Calculated properties

With HSE06 on r2SCAN geometries, we obtain for an O atom (neighbours Ga at 1.90 Å (which has 5 O), Zn at 1.98 Å (5 O), In at 2.10 Å (4 O); H at 2.25 Å; 2.25 Å from the defect) at an O vacancy holding two H (charge +1; as two H on metals; the missing O was bonded to 2 In, 1 Ga and 1 Zn; nearest metals In at 2.1 Å, Zn at 2.2 Å, Ga at 2.3 Å, In at 2.7 Å and Zn at 3.1 Å) in amorphous-phase InGaZnO4 (remark: a learned potential made the glass; the structure isn't a minimum in HSE06; this form is never the stable one in HSE06) a ¹⁷O isotropic hyperfine coupling constant of -41.0 MHz, a smallest-magnitude ¹⁷O A-tensor principal component of -22.1 MHz, an intermediate-magnitude ¹⁷O A-tensor principal component of -23.0 MHz and a ¹⁷O hyperfine tensor eigenvalue of greatest magnitude of -78.0 MHz. Calculations on polar orthorhombic (Pca21) Hf0.5Zr0.5O2 with Sb on 18.8% of the cation sites and compensating vacancies on 4.69% of the O sites (stress-free, one quasi-random Hf13Zr13Sb6O61 cell, uniform polarization reversal with oxygen crossing the cation planes, through Pbcm) with r2SCAN+rVV10 (remark: not checked against measurements) yield an energy barrier to polarisation reversal, ΔE_b of 167.2 meV per formula unit, an energy offset of the reversed-polarization state from the starting state, without dopant migration of 58.9 meV per formula unit and a P_sp (half the switching charge along c) of 73.6 μC/cm2. With PBE0-D3(BJ)//ωB97X-D3(BJ), we obtain for gaseous BFBr (name: bromofluoroboron) an adiabatic ionisation energy of 7.80 eV. Calculations on A15 V3Al with r2SCAN+rVV10//rev-vdW-DF2 (remark: not checked against measurements; has imaginary modes) yield a ΔG_f(200 °C), harmonic approximation of -0.175 eV atom⁻¹, a ΔG_f(300 °C), harmonic approximation of -0.177 eV atom⁻¹ and a ΔG_f(400 °C), harmonic approximation of -0.179 eV atom⁻¹. Calculations on a Ga atom (neighbours O at 1.81, 1.84, 1.86 and 1.87 Å; nearest metal Ga at 3.11 Å; 4.71 Å from the defect) at an O vacancy holding one H (charge 0; as H on metal; the missing O was bonded to 2 Ga and 1 Zn; nearest metals Ga at 1.6 Å, Ga at 1.9 Å, Zn at 2.2 Å, Ga at 3.2 Å and Ga at 3.3 Å) in amorphous indium gallium zinc oxide with an atomic ratio of In:Ga:Zn = 1:3:2 with r²SCAN (remark: a learned potential made the glass; this form is never the stable one in HSE06) yield a local s spin magnetization inside the PAW sphere of 0.003 electrons, a spin-up minus spin-down p occupancy of the atom's PAW sphere of 0.002 electrons and a d contribution to the atomic spin moment inside the PAW sphere of 0.001 electrons. As measured, La3Pd4Ge4 (Immm) has a = 4.229, b = 4.382, c = 25.011 Å (diffraction, on the paper's own axes). Calculations on La3Pd4Ge4 (Immm) (axes a < b < c) with r²SCAN yield a unit-cell parameter a of 4.257 Å, a unit-cell edge length b of 4.394 Å and a unit cell dimension c of 25.160 Å. Calculations on the reaction [C4H9O3P]H* + HfI4 → [C4H9O3P]HfI3* + HI at a full inhibitor layer of butylphosphonic acid (bound by BuPO3H2 + OH* → PC4H10O3* + H2O; 3.4 per nm²) on amorphous SiO2 film surface with an areal OH density of 4.1/nm² (1.45 nm² cell) with HSE06-D3(BJ)//r2SCAN+rVV10 (remark: not checked against measurements; one patch of a glass that a learned potential made; the slab has a lower form) yield a TS energy relative to separated reactants of -1.72 eV and an activation barrier from the adsorbed state of 0.31 eV. Calculations on the reaction C4H12NOSi* + H2 → C4H13NOSi + H* at a full inhibitor layer of bis(dimethylamino)dimethylsilane (bound by SiMe2(NMe2)2 + H* → SiC4H12N* + C2H7N; 1.7 per nm²) on amorphous HfO2 film surface with an areal OH density of 6.7/nm² (1.19 nm² cell, gas at 10 Pa) with transition-state theory on rev-vdW-DF2//r2SCAN+rVV10 (remark: r2SCAN+rVV10 missed its lab check on layers' densities and losses; one patch of a glass that a learned potential made) yield a log10(r_net / s⁻¹) per site at 150 °C, competing reactions neglected of -20.2, a log10(r_net / s⁻¹) per site at 250 °C, competing reactions neglected of -14.7, a log10(r_net / s⁻¹) per site at 350 °C, competing reactions neglected of -11.0 and a log10(r_net / s⁻¹) per site at 450 °C, competing reactions neglected of -8.6. Calculations on an isolated neutral Li–K atom pair (lowest electronic state found, the interaction energy over the bare nuclei's repulsion) with scalar-relativistic r2SCAN (remark: not checked against measurements) yield a screening function φ(1.2 Å) of 0.0185, a screening function φ(1.3 Å) of 0.0141, a screening function φ(1.4 Å) of 0.0108, a screening function φ(1.5 Å) of 0.00853, a screening function φ(1.6 Å) of 0.00685 and a screening function φ(1.8 Å) of 0.00461. With transition-state theory on ωB97M-V//PBE0-D3(BJ) with Lindemann falloff, we obtain for the gas-phase reaction SiHBr3 → SiBr2 + HBr (remark: this method missed its lab check on main-group rates) a log₁₀ of the unimolecular rate constant k_uni (s⁻¹) at 300 °C in 100 Pa of N2 of -10.0. With r2SCAN molecular dynamics, we obtain for the recoil ejection of Br from the surface of Si(111), with one H on each top Si atom, then modified (H replaced by Br: 2.6 per nm²) (kick along the outward normal to the Br atom, which has 1 Br-Si bond to the surface and is outermost, 1.15 nm² cell at 0 K, one trajectory after a recoil of 4.817 eV) a potential energy gain after 16.19 fs of 0.81 eV, a potential energy gain after 33.79 fs of 1.79 eV, a potential energy gain after 55.79 fs of 2.79 eV, a potential energy gain after 82.19 fs of 3.63 eV and a potential energy gain after 117.39 fs of 3.93 eV. Calculations on one oxygen atom introduced into the amorphous Ta75Si25 structure (in one cell, at the highest saddle of the easiest endless path, with nearby atoms Ta 1.99, Ta 2.03, Ta 2.04, Ta 2.07 Å away, without zero-point energy) with RPBE on rescaled r2SCAN geometries (remark: not checked against measurements; for H in metallic glasses such barriers are mostly above the measured ones; a learned potential made the glass) yield a permeability activation energy E_Φ per atom referenced to ³O2(g) of -1.30 eV and an activation energy for diffusion Q_d of 1.97 eV. Calculations on cubic Al3Sc intermetallic (No. 221) (L12 structure, in tension along [111], other stresses relaxed) with RPBE yield a Cauchy stress at 15% tensile strain of 12.9 GPa, a Cauchy stress at 17.5% tensile strain of 13.3 GPa, a Cauchy stress at 20% tensile strain of 13.5 GPa, a Cauchy stress at 22.5% tensile strain of 13.5 GPa, a Cauchy stress at 25% tensile strain of 13.6 GPa and a Cauchy stress at 27.5% tensile strain of 13.6 GPa. With r²SCAN, we obtain for an O atom (bonded to 1 In and 3 Zn at 1.92 to 2.13 Å) in amorphous indium gallium zinc oxide with an atomic ratio of In:Ga:Zn = 1:3:6 (defect-free, quenched sample 4) (remark: such values missed their lab check; a learned potential made the glass) a ¹⁷O C_Q of -3.24 MHz and an EFG asymmetry parameter η of 0.19. With r2SCAN+rVV10//rev-vdW-DF2, we obtain for SiH2Cl2* → SiHCl2* + H* on Mo(110) (remark: the same calculation in rev-vdW-DF2 missed its lab check; it probably has a faster way to split; further bonds break past the saddle) an activation energy from the adsorbed reactant of 0.02 eV and a TS energy vs. gas-phase reactant of -2.85 eV. With LAK on r2SCAN geometries, we obtain for an O atom (bonded to 4 In at 2.12 to 2.34 Å) in amorphous-phase In2O3 (defect-free, quenched sample 3) (remark: such values missed their lab check; a learned potential made the glass) a ¹⁷O C_Q of 2.15 MHz. Calculations on an extra Ga atom in amorphous SiO2 (charge +3, Fermi level at mid-gap, mean over cells' lowest sites) with HSE06 on r2SCAN geometries (remark: not checked against measurements; a learned potential made the glass) yield a formation energy with μ_Ga set to the energy of an isolated Ga atom of 3.06 eV. With r²SCAN, we obtain for a Zn atom (bonded to 4 O; 3.93 Å from the defect) at interstitial H (charge -1; as H on metal; nearest metals Ga at 1.6 Å, Zn at 2.6 Å, Zn at 2.9 Å, Zn at 3.0 Å and Zn at 3.0 Å) in amorphous In-Ga-Zn oxide (In:Ga:Zn = 1:1:4) (remark: such values missed their lab check; a learned potential made the glass; usually not the lowest form at this charge) a C_Q(⁶⁷Zn) of 20.0 MHz and an EFG asymmetry parameter η of 0.66. With r²SCAN, we obtain for a Ga atom (bonded to 4 O; 3.09 Å from the defect) at an O vacancy (charge +2; the missing O was bonded to 2 Ga and 1 Zn; nearest metals Ga at 2.0 Å, Zn at 2.4 Å, Ga at 2.9 Å, Ga at 3.0 Å and Ga at 3.1 Å) in amorphous gallium zinc oxide with an atomic Ga:Zn ratio of 5:1 (remark: such values missed their lab check; a learned potential made the glass; includes a lasting rearrangement of the glass) a C_Q(⁷¹Ga) of 18.6 MHz and an EFG asymmetry parameter η of 0.39. Calculations on an O atom (of a hydroxyl; neighbours Ga at 1.86 Å (which has 4 O), In at 2.31 Å (6 O), Zn at 2.39 Å (5 O); H at 0.973 Å; 0.97 Å from the defect) at interstitial H (charge +1; as a hydroxyl; nearest metals Ga at 2.4 Å, In at 2.5 Å, Zn at 2.8 Å, Ga at 2.9 Å and In at 3.4 Å) in amorphous In-Ga-Zn oxide (In:Ga:Zn = 2:2:1) with r2SCAN with a full core hole (remark: such values missed their lab check; a learned potential made the glass) yield an O K-edge absorption onset shift relative to the same atom without the defect of 2.09 eV and a change in oxygen K-edge X-ray absorption centroid energy from that of the same atom without the defect of 0.81 eV. With rev-vdW-DF2, we obtain for the reaction Ru(cyclo[CCHCHCHCHCH])(chd)* → Ru(chd)* + cyclo[CCHCHCHCHCH]* on Ru(0001) precovered with 7.5 CO per nm² (1.59 nm² cell, chd: 1,3-cyclohexadiene) (remark: this method puts whole depositions too far uphill) a reaction energy with each species adsorbed separately of 0.24 eV. With r2SCAN+rVV10, we obtain for the reaction Si2H6(g) → Si2H5* + H* (dissociative adsorption) at the two atoms of one dimer (bare Ge and bare Ge) on clean Ge0.875Sn0.125(001)-(2×1) surface of a layer commensurate with the germanium lattice (−1.9% in-plane strain) (2.56 nm² cell) (remark: this method missed its lab check on barriers; one random arrangement of the alloy) an activation energy from the adsorbed state of 0.48 eV, a transition state energy with respect to the isolated reactants of -0.05 eV, a reverse barrier of 1.69 eV and an overall reaction barrier, maximum energy rise from any state to a subsequent state of 0.48 eV. Calculations on an O atom (bonded to 2 In and 2 Zn; 3.74 Å from the defect) at interstitial H (charge +1; as a hydroxyl; nearest metals Zn at 2.1 Å, Zn at 2.4 Å, In at 2.6 Å, In at 2.7 Å and Zn at 2.7 Å) in amorphous indium zinc oxide with an atomic In:Zn ratio of 1:3 with r²SCAN (remark: not checked against measurements; a learned potential made the glass; includes a lasting rearrangement of the glass; without the cell's charged background, about 0.2 eV higher per unit of positive charge; with the core hole its sign may differ) yield an O 1s binding energy shift in the initial-state approximation, relative to the O mean in the pristine film of -0.54 eV and a defect-induced initial-state shift in the O 1s binding energy of the same atom of 0.06 eV. With r²SCAN, we obtain for an excess Ir atom in non-crystalline Cu50Zr50 (relaxed from the largest voids, mean over sites) (remark: a learned potential made the glass) a Bader effective charge of Ir at its stable site, positive for electron loss of -1.99 e, a volume enclosed by the zero-flux surfaces around Ir at its equilibrium site of 23.9 Å³, an Ir magnetic moment at the energy minimum of 0.0 Bohr magnetons and a nearest-neighbor distance of Ir in the relaxed structure of 2.52 Å.